Computed values

rhombohedral Ge₃As₂Se₆ in R3̄m / HSE / calculated least direct gap: 0.53 eV / calculated band gap with spin-orbit coupling: 0.47 eV
tetragonal Ba₂LaCu₂TaO₈ in P4/mmm / HSE / calculated least direct gap: 3.19 eV / density: 7.42 g/cm³ / energy above competing phases: -11 meV/atom
cubic tripotassium antimonide in Fm3̄m / HSE / calculated least direct gap: 1.36 eV [lab value: band gap 1.4 eV (cubic, p-type)]
SrCd2P2 in P-3m1 / HSE / calculated least direct gap: 1.48 eV / calculated band gap with spin-orbit coupling: 1.46 eV [lab value: band gap 1.29 eV (a direct gap, at 298 K, by photoluminescence, on a powder)]
fluorite-type strontium dichloride / r²SCAN / calculated least direct gap: 5.99 eV [lab value: band gap 7.5 eV (Cl K and L2)]
monoclinic Ag₂Al₂Te₃S in C2 / HSE / calculated least direct gap: 2.16 eV
orthorhombic Ba₃AlF₉ in Pnma / HSE / calculated least direct gap: 8.95 eV
orthorhombic LiSb₃O₄Cl₂ in Amm2 / HSE / calculated least direct gap: 3.52 eV
trigonal Cd₅Se₄S in P3m1 / r2SCAN+rVV10 / calculated least direct gap: 1.07 eV
rhombohedral Bi₂FeGaO₆ in R3 / HSE / calculated least direct gap: 3.57 eV / density: 8.54 g/cm³ / energy above competing phases: 58 meV/atom
monoclinic Cu₂Al₂Te₃Se in C2 / HSE / calculated least direct gap: 2.05 eV
tetragonal CuZn₂AlSe₄ in I4̄2m / HSE / calculated least direct gap: 2.24 eV / calculated band gap with spin-orbit coupling: 2.18 eV
CrVO3 in R3c / r2SCAN+U / calculated least direct gap: 1.55 eV
monoclinic La₅O₂NS₄ in C2/m / HSE / calculated least direct gap: 2.78 eV / density: 5.46 g/cm³ / energy above competing phases: 5 meV/atom
Co2Si-type distrontium germanide / HSE / calculated least direct gap: 0.81 eV / calculated band gap with spin-orbit coupling: 0.81 eV
tetragonal Sr₃Ga₂O₆ in I4/mmm / HSE / calculated least direct gap: 3.62 eV
YMn2O5 in Pbam / HSE / calculated least direct gap: 3.22 eV / density: 5.34 g/cm³ / energy above competing phases: -54 meV/atom [lab value: optical gap 1.21 eV]
MgZn3S4 in P-43m / HSE / calculated least direct gap: 3.57 eV [lab value: Zn0.75Mg0.25S (alloy, P63mc): band gap 3.95 eV (film, 300 K, optical transmission)]
KCaBO3 in C2/c / HSE / calculated least direct gap: 5.24 eV
tetragonal Cd₃BeTe₄ in I4̄2m / HSE / calculated least direct gap: 2.07 eV
GaSiO3 in P-31m / HSE / calculated least direct gap: 5.44 eV
trigonal ErCrTeO₆ in P3̄1c / HSE (remark: 4f levels left out) / calculated least direct gap: 4.77 eV
Fe3O2(BO3) in Pbam / r2SCAN+U / calculated least direct gap: 1.11 eV
orthorhombic erbium manganite (ErMnO₃) in Pnma / HSE (remark: 4f levels left out) / calculated least direct gap: 2.87 eV [lab value: ErMnO3 (hexagonal, P63cm): band gap 1.6 eV (approximate value)]